Simulation summary

Crystal; Symmetry; System; Functional; Remark; Result; experiment
Cd4BeTe5; I-4, no. 82; -; r2SCAN+rVV10; -; ΔHf -0.49 eV atom⁻¹; -
Sr5Nb4O15; P-3c1, no. 165; -; DFT (r2SCAN); -; calculated bandgap 3.41 eV; band gap = 4.04 eV (powder, diffuse reflectance onset)
Sc5Te4; I4/m, no. 87; NM calculation; r2SCAN+rVV10; -; cell volume per atom 26.9 Å3/atom; -
FeTa3S6; P6322; -; r2SCAN+U; -; "shear modulus 57 GPa; Young's modulus of elasticity 139 GPa"; -
Tl2BeCl4; P2_1/m, no. 11; -; r2SCAN+rVV10; -; ΔHf -1.48 eV atom⁻¹; -
GeSi29N40; Pm, no. 6; -; hybrid DFT (HSE06); -; calculated bandgap 5.71 eV; -
Ba2MgMoO6; Fm-3m; (111) surface; r2SCAN+U; -; E_surf 1.21 J m⁻²; -
cubic ZnS; -; -; hybrid DFT (HSE06); -; calculated bandgap 3.37 eV; band gap = 3.6 eV (β, 0 K)
TaIr3Al2; P4/mmm, no. 123; (001)-oriented surface; RPBE; on the second side of (001), O next to Al, H to Al and Ir; "activation barrier Ea for H2O(ads) dissociation calculated with the RPBE functional 0.33 eV; RPBE transition-state energy for H2O dissociation -0.14 eV"; -
Y2FeC4; Ibam, no. 72; (110)-oriented surface, slab: large; RPBE; -; E_ads(O) from RPBE -2.215 eV; -
Gd3Y3Fe23; R3m; -; DFT (r2SCAN); -; magnetic moment per atom 1.10 μB/atom; Gd3Y3Fe23 (Th6Mn23 type, Fm-3m): saturation moment per atom = 0.876 μB (powder, 4.2 K, Faraday magnetometry)
TiSn(BO3)2; R-3, no. 148; -; hybrid DFT (HSE06); -; calculated Eg (direct) 3.14 eV; -
LiPbCoO4; Imma; element: O, face: (1 1 0); r2SCAN+U; -; E_f(V_O) at the surface 1.02 eV; -
Tl4V2O7; P-3m1; O vacancy; the study of a defect (r2SCAN, against HSE06's band edges); -; oxygen vacancy formation energy (oxygen-poor limit, EF at midgap) 0.79 eV; -
Ge3SiTe4; Pmn2_1, no. 31; -; r2SCAN+rVV10; -; ΔHf 0.04 eV atom⁻¹; -
Ga4AsP3; P-43m; -; hybrid DFT (HSE06); -; cell volume per atom 21.0 Å3/atom; -
Sr8MgMn15Sb16; Cm, no. 8; -; r2SCAN+rVV10; -; "site magnetic moment (max.) 4.30 Bohr magnetons; μ0M 0.05 T; ferromagnetic stabilization energy relative to the lowest competing magnetic order -215 meV per magnetic atom"; -
GdIBr2; C2/m; -; r2SCAN+rVV10; -; "shear modulus 6 GPa; Young's modulus of elasticity 15 GPa"; -
SrRh4As3; Pnma, no. 62; -; DFT (r2SCAN); -; bulk modulus B 110 GPa; -
Ba11W4O23; P1, no. 1; -; hybrid DFT (HSE06); -; ΔHf -2.73 eV atom⁻¹; -
KAg23S8F8; P1, no. 1; -; evGW0 from r2SCAN; -; lowest direct quasiparticle bandgap at the evGW₀ level 1.45 eV; -
Sc2ZnN; Cmcm, no. 63; -; r2SCAN+rVV10; -; bulk modulus B 117 GPa; -
Zr35Al; P-6m2, no. 187; NM calculation; DFT (r2SCAN); -; ΔHf -0.01 eV atom⁻¹; -
Cu2SiSe2S; Cmc2_1, no. 36; -; r2SCAN+rVV10, quasi-harmonic to first order; -; "mean linear thermal expansion coefficient at 300 K from r2SCAN 10.0 ×10⁻⁶ K⁻¹; average linear thermal expansion coefficient from 300 to 1000 K calculated with r2SCAN 10.8 ×10⁻⁶ K⁻¹; Grüneisen γ (300 K, r²SCAN) 1.21; αV BT (300 K, r²SCAN) 2.36 MPa/K"; -
Sr5Ge3; I4/mcm, no. 140; (102)-oriented surface; r2SCAN+rVV10; -; E_surf 0.76 J m⁻²; -
CdZnTe2; C2/m, no. 12; -; DFT (r2SCAN); -; magnetic moment per atom 0.00 μB/atom; -
monoclinic NbTe2; C2/m; -; vdW-DF-cx; -; ΔHf -0.47 eV atom⁻¹; -
Dy3CrO6; R-3; -; DFT (r2SCAN); -; ΔHf -3.54 eV atom⁻¹; -
ScAl3N4; Cm; -; TASK; -; calculated bandgap 5.21 eV; -
Pd7Se2; P2_1/c, no. 14; (001)-oriented surface; DFT (r2SCAN); perhaps lowered by a distortion; E_surf 1.02 J m⁻²; -
PSe; P2_1/c, no. 14; -; r2SCAN+rVV10; -; cell volume per atom 26.4 Å3/atom; -
NaCl-type SnTe; -; -; DFT (r2SCAN); -; "shear modulus 31 GPa; Young's modulus of elasticity 75 GPa"; shear modulus = 20.8 GPa (isotropic average of measured elastic constants), Young's modulus = 51.2 GPa (ultrasonic pulse echo)